crystal & symmetry & system & experiment & method & remark & result \\
\hline
Bi2OS2 & #129 & - & - & DFT (r2SCAN) & - & r2SCAN electronic dielectric constant 13.56 \\
K5Mo3Re8O31 & #38 & - & - & DFT (r2SCAN) & the magnetic order is undecided & largest atomic magnetic moment 0.26 Bohr magnetons; μ0M 0.02 T; absolute value of the spin polarization at EF 15 % \\
NaNiF3 & Pm-3m & - & - & r²SCAN+U & - & formation enthalpy -2.54 eV/atom \\
Gd2UO4Se & #166 & - & - & DFT (r2SCAN) & - & largest atomic magnetic moment 6.85 Bohr magnetons; μ0M 1.07 T; ferromagnetic stabilization energy relative to the lowest competing magnetic order -5 meV per magnetic atom \\
TiPtSi & #62 & treated as non-magnetic & - & DFT (r2SCAN) & - & mass density 10.17 g/cc; cohesion energy 6.08 eV/atom; total density of states (TDOS) at EF 0.14 per eV per atom \\
LiCuPt2O6 & #8 & - & - & DFT (r2SCAN) & - & mass density 6.33 g/cc; formation energy with respect to competing phases 87 meV per atom; cohesion energy 4.19 eV/atom \\
RbSb & #152 & - & RbSb (P212121): band gap 0.88 eV & hybrid DFT (HSE06) & - & calculated minimum direct band gap 1.47 eV \\
CaOsB & P63/mmc & - & - & DFT (r2SCAN) & - & cell volume per atom 16.7 Å³/atom \\
Sr2PCl & #166 & - & - & hybrid DFT (HSE06) & - & calculated bandgap energy 2.23 eV \\
FeScF6 & #148 & transition: Néel & - & r²SCAN+U fit to orders & - & Weiss temperature θ from a fit to spin-configuration energies -9 K; magnon bandwidth from energy mapping 1 meV; spin-wave velocity (total-energy mapping) 0.6 km/s \\
CsRbO & #160 & - & - & r²SCAN+rVV10 & - & mass density 4.41 g/cc; formation energy with respect to competing phases 25 meV per atom; cohesion energy 2.62 eV/atom \\
SrPb2NiO6 & R3 & - & - & r²SCAN+U & - & largest atomic magnetic moment 1.70 Bohr magnetons; μ0M 0.00 T; ferromagnetic stabilization energy relative to the lowest competing magnetic order -10 meV per magnetic atom \\
BaCoN & #131 & - & - & DFT (r2SCAN) & - & cell volume per atom 18.9 Å³/atom \\
MgMn2O4 & #6 & - & MgMn2O4 (I41/amd): volume 10.88 Å³/atom (diffraction) & r²SCAN+U & - & cell volume per atom 10.6 Å³/atom \\
Yb2Al3Sn3 & #65 & - & - & DFT (r2SCAN) & - & formation enthalpy -0.36 eV/atom \\
Ba5CaSi2O10 & C2 & - & - & GW (G0W0@r²SCAN) & - & calculated bandgap energy 5.77 eV \\
fluorite-type PtSn2 & Fm-3m & - & volume 22.19 Å³/atom (diffraction) & DFT (r2SCAN) & - & cell volume per atom 22.7 Å³/atom \\
NbSe2ICl & #2 & - & - & r²SCAN+rVV10 & - & sliding energy barrier 3.04 meV/Å²; interlayer sliding barrier (at the harder gap if there are two) 3.04 meV/Å² \\
KVBr3 & Imma & - & - & r²SCAN+U+rVV10 & - & mass density 3.89 g/cc; formation energy with respect to competing phases 55 meV per atom \\
FeNi6Ga & #123 & - & - & DFT (r2SCAN) & - & formation enthalpy -0.20 eV/atom \\
CrN & #221 & - & CrN (Pnma): bulk modulus 243 GPa (zero-pressure modulus from compression) & DFT-PBE & - & bulk elastic modulus 307 GPa \\
Na5La6O6Br13 & P2 & no spin & - & DFT (r2SCAN) & - & cell volume per atom 25.0 Å³/atom \\
Cr3O5 & #2 & - & - & r²SCAN+U & - & mass density 5.01 g/cc; formation energy with respect to competing phases 60 meV per atom; total density of states (TDOS) at EF 0.31 per eV per atom \\
Mg2TiO3(TeO3) & #147 & compare: mixture & - & RPBE against the same mixture & - & energy above the competing-phase mixture (RPBE) 6 meV per atom \\